Simulation summary

## rock-salt barium monoselenide, at 1 GPa
GW (G₀W₀@LDA) results
computed smallest valence-to-conduction band gap at the same k-point: 3.010 eV
experiment: BaSe (NaCl structure, Fm-3m) at ambient pressure: smallest direct gap 3.66 eV (2 K, at X)

## Sc3NSe3 (P-62m), -1.5% uniaxial strain along [11-20]
GGA-PBEsol results
lattice constant a: 6.646 Å
length of lattice vector c: 3.561 Å
calculated density: 4.754 g cm⁻³
avg. NN distance rNN: 2.304 Å
min. N–1NN distance: 1.911 Å
maximum distance from N to its first-shell neighbors: 1.918 Å

## In3Ga2N4As (R3m)
MACE-MPA-0 (machine-learned potential) results
cell volume per atom: 16.5 Å^3/atom

## WAsI (Pm), -3% biaxial strain in the (001) plane
r2SCAN+D3(BJ) results
maximum distance from I to its first-shell neighbors: 2.836 Å
ε⊥ (normal to the (001) plane): 1.347 %

## K2TlIn (F-43m)
GGA-PBE results
calculated density: 4.779 g cm⁻³
avg. NN distance rNN: 3.553 Å
lattice constant a: 8.205 Å
average of the 8 shortest interatomic distances from the K site: 3.553 Å

## gallium monophosphide (I4mm), at 1.5 GPa
optB88-vdW results
compression modulus: 82 GPa
experiment: GaP (F-43m) at ambient pressure: bulk modulus 88.7 GPa

## V3WNi2C (Fd-3m)
GGA-PBE results
net magnetic moment μ: 0.00 μ_B/atom

## CdGa2GeN4 (I-4), +0.75% biaxial strain in the (001) plane
WC results
electron effective mass m*: 0.12 m_0

## La4Ni3O8 (I4/mmm), +2% biaxial strain in the (100) plane, other dimensions held
GGA-PBE results
remark: doubtful
mean density of states in a window of roughly ±0.4 eV centred on EF: 0.252 states/eV per atom
near-EF spin polarization: -40.91 %
largest local magnetic moment (spin contribution): 0.648 μB

## YPbPI2 (P-6m2), at 6 GPa
PBE+D3(BJ) results
volume strain εV: -18.53 %

## TaTi2NbO8 (Pmmm)
HSE results
net magnetic moment μ: 0.17 μ_B/atom

## HfCrFe2 (P4/mmm), -3.6% uniaxial strain along [001]
GGA-PBEsol results
cell volume per atom: 12.5 Å^3/atom